First-principles data

* MnCsI3 (P63/mmc), neutral missing Mn atom, 30-site supercell: PBE mean outward relaxation of the nearest neighbours around the defect 0.137 Å, maximum host-atom displacement Δr_max 0.423 Å
* In4GaPAs4 (I-4m2): AM05 lowest ω_opt(Γ) (< 0 if imaginary) 44.87 cm-1
* Pb3SeTe2(10-10) surface (P-3m1), thickness t = 11.8 Å: PBE specific surface energy 0.3 J m⁻²
* GaScO3 (C2/m): PBEsol (remark: doubtful) directionally averaged hole effective mass (harmonic mean) 1.361 m0
* NaCl-type CsBr(001) surface, thickness t = 10.8 Å: revPBE+D3(BJ) calculated band gap 4.4 eV [experimental value: bulk CsBr (Pm-3m): band gap = 7.3 eV]
* NbTiCN(010) surface (C2/m), thickness t = 6.1 Å: PET-MAD-S 1.6 (machine-learned potential) specific surface energy 3.1 J m⁻²
* fluorite-type CoSi2 (Fm-3m), (111) surface, 12.3 Å film: PBEsol calculated band gap 0.0 eV
* WVS4 (P-6m2): PBE+D3(BJ) electronic DOS in a window of about ±0.4 eV centered on the Fermi energy 0.284 states/eV per atom, spin polarisation in the vicinity of the Fermi level -20.60 %, maximum atom-resolved spin moment 0.696 μ_B
* BCT-ZnO, F atom occupying an O lattice site, site fraction 1/16: RPBE (remark: doubtful: it includes the strain energy of another functional's geometry) substitution energy -0.1 eV
* InN: PBEsol cell volume per atom 16 Å³ per atom [experimental value: volume = 15.39 Å³/atom (diffraction)]
* HgZnTe2 (R3m), (11-20) surface, 6.7 Å film: r2SCAN mean nearest-neighbour distance 2.656 Å, slab thickness d between the centres of the outermost atoms 5.044 Å, minimum interatomic distance 2.597 Å
* NaBaSrO6Cl (F-43m): PBE+D3(BJ) G_VRH 61.55 GPa, E_VRH 153.4 GPa, maximum zone-centre vibrational frequency of the computational cell 634.6 cm-1, alloy formation enthalpy from the Fm-3m parent compounds NaSr2O6Cl and NaBa2O6Cl 12.04 meV atom⁻¹
* HFeSe2 (Pnma): PBEsol ΔE_f -0.2 eV/atom
* Ga3NSb2 (I-4m2), (100) surface, 5.8 Å film: PBEsol electronic DOS in a window of about ±0.2 eV centered on the Fermi energy 0.231 states/eV per atom
* Ru2FeMn3As3 (Amm2): PBE ΔE_f -0.2 eV/atom
* Ag2Pd(100) surface (C2/m), thickness t = 6.9 Å: PBEsol mean nearest-neighbour distance 2.779 Å, slab thickness d between the centres of the outermost atoms 4.728 Å, minimum interatomic distance 2.751 Å
* Co2HfSi2 (I4/mmm), (100) surface, 7.5 Å film: PBE mean nearest-neighbour distance 2.338 Å, slab thickness d between the centres of the outermost atoms 5.913 Å, minimum interatomic distance 2.200 Å
* NbWO4 (Cmmm), (100) surface, 3.5 Å film: LDA electronic DOS in a window of about ±0.2 eV centered on the Fermi energy 0.567 states/eV per atom
* FeNiSn2 (P6/mmm): PBE net magnetic moment μ 0.5 μB per atom
* ScSbSe2Te (R3m): PBE+D3(BJ) directionally averaged hole effective mass (harmonic mean) 0.564 m0
* ZnCu7 (P2/m), neutral missing Cu atom (site 4 of 5), 32-site supercell: PBEsol mean outward relaxation of the nearest neighbours around the defect -0.025 Å, maximum host-atom displacement Δr_max 0.053 Å
* Al2InScN4 (I-4), Sn atom occupying an In lattice site, 1-in-4 doping, with -1% equibiaxial strain parallel to (001): PBEsol substitution energy 1.3 eV
* PbSnSe2 (P4/nmm), (100) surface, 4.3 Å film: PBE0@PBE CBM depth below vacuum 3.0 eV
* LiCl (R-3m), Zn atom occupying a Li lattice site, 1-in-16 doping, with +1% equibiaxial strain parallel to (111): HSE06@PBE calculated widest band gap in the vicinity of the Fermi level 4.366 eV, calculated gap between the highest occupied and lowest unoccupied levels 1.024 eV, total magnetization of the cell 0.998 μ_B, maximum atom-resolved spin moment 0.424 μ_B [experimental value: undoped LiCl (rock-salt, Fm-3m): band gap = 9.5 eV (approximate)]